{"formula": "AgTi2", "sg": "No. 139", "case": "-0.75% uniaxial deformation along [100]", "xc": "DFT (PBEsol)", "average volume per atom [Å^3/atom]": 17}
{"formula": "ZnLaCd4", "sg": "No. 51", "case": "in the unit cell of Mg4LaZn", "xc": "DFT (PBEsol)", "average nearest-neighbor distance ⟨dNN⟩ [angstrom]": 2.862, "average distance from the Cd site to the atoms in its nearest-neighbour shell [angstrom]": 3.201}
{"formula": "Au4Li3NaBr8", "sg": "No. 166", "case": "biaxial ε∥ = +1.2%, (0001) plane", "xc": "DFT (r2SCAN)", "average volume per atom [Å^3/atom]": 28}
{"formula": "CuPN2", "sg": "No. 122", "case": "biaxial ε∥ = +0.8%, (100) plane", "xc": "DFT (PBEsol)", "effective mass of electrons [m_e]": 0.42}
{"formula": "LiCsTeBr4Cl2", "sg": "No. 5", "case": "P = 2 GPa", "xc": "hybrid DFT (HSE06)", "remark": "doubtful: two programs disagree under PBEsol", "harmonic average of the effective mass of holes over crystal directions [m_e]": 3.182}
{"formula": "YF3", "sg": "No. 194", "xc": "PBEsol+U+D3(BJ)-ATM", "calculated band gap [eV]": 7.5}
{"formula": "InTi2Si", "sg": "No. 123", "xc": "PET-OMAD-S (machine-learned potential)", "average volume per atom [Å^3/atom]": 16}
{"formula": "PuRh3", "sg": "Pm-3m", "xc": "DFT (PBEsol)", "average volume per atom [Å^3/atom]": 15, "measured": "volume 16.11 Å³/atom (diffraction)"}